Calculations on ZnMg2O3 (P2/m, No. 10) with optPBE-vdW yield a V/N of 10 Å³/atom.
Calculations on CaSrBa4O6 (C2/m, No. 12) with hybrid DFT (HSE06) yield a V/N of 19 Å³/atom.
Calculations on copper(II) oxide (Fm-3m, No. 225) with DFT (PBEsol) yield a V/N of 9 Å³/atom. When CuO (C2/c) is measured, the volume is 10.13 Å³/atom (diffraction).
Calculations on ordered Ba3Al1.5Ga0.5GeSi (P1, No. 1) with DFT (r2SCAN) yield a V/N of 32 Å³/atom.
With DFT (r2SCAN), we obtain for MgY2Zn2Cd2 (C2/m) a V/N of 22 Å³/atom.
With PET-OMat-S (machine-learned potential), we obtain for ordered CdS0.2Se0.2Te0.6 (Cm, No. 8) a V/N of 33 Å³/atom.
With MACE-MPA-0 (machine-learned potential), we obtain for AlPtCoTi (I-4m2, No. 119) a V/N of 14 Å³/atom.
With DFT (PBEsol), we obtain for CoV10 (C2/m, No. 12) a V/N of 13 Å³/atom.
Calculations on Mo5RhAl2 (P-4m2) with DFT (r2SCAN) yield a V/N of 15 Å³/atom.
Calculations on La3Rh2Ga3 (P-62m) with SevenNet-0 (machine-learned potential) yield a V/N of 24 Å³/atom.
Calculations on Pt2VTa (C2/m, No. 12) with HSEsol yield a V/N of 15 Å³/atom.
Calculations on Pd2AsTe (P21/c, No. 14) with PET-OMat-S (machine-learned potential) yield a V/N of 20 Å³/atom.
Calculations on ScGeTe (P4/nmm) with PET-OMat-S (machine-learned potential) yield a V/N of 22 Å³/atom.
With EAM (force field), we obtain for Al2Fe3Ti (P4/mmm, No. 123) a V/N of 14 Å³/atom.
With DFT (r2SCAN), we obtain for SnNiCuAg (Ama2, No. 40) a V/N of 15 Å³/atom.
With DFT (r2SCAN), we obtain for Sn4CoRuCa2 (Pm, No. 6) a V/N of 22 Å³/atom.
With MACE-MPA-0 (machine-learned potential), we obtain for MnCo4AgTe7Se (R3m, No. 160) a V/N of 23 Å³/atom.
Calculations on ordered Cd0.8Hg0.2Se0.2Te0.8 (Cm, No. 8) with Stillinger-Weber (force field) yield a V/N of 33 Å³/atom.
With DFT (r2SCAN), we obtain for AlAgSiSe4 (I-4, No. 82) a V/N of 25 Å³/atom.
Calculations on La2SnPbO2 (P4mm) with TM yield a V/N of 23 Å³/atom.
Calculations on InSc2Lu2N5 (C2, No. 5) with hybrid DFT (HSE06) yield a V/N of 12 Å³/atom.
Calculations on alpha-strontium uranate with DFT (r2SCAN) yield a V/N of 14 Å³/atom.
Calculations on Co2RuInC (Cmmm, No. 65) with DFT (PBEsol) yield a V/N of 12 Å³/atom.
With DFT (PBEsol), we obtain for CrCs4SeS3 (Cm, No. 8) a V/N of 36 Å³/atom.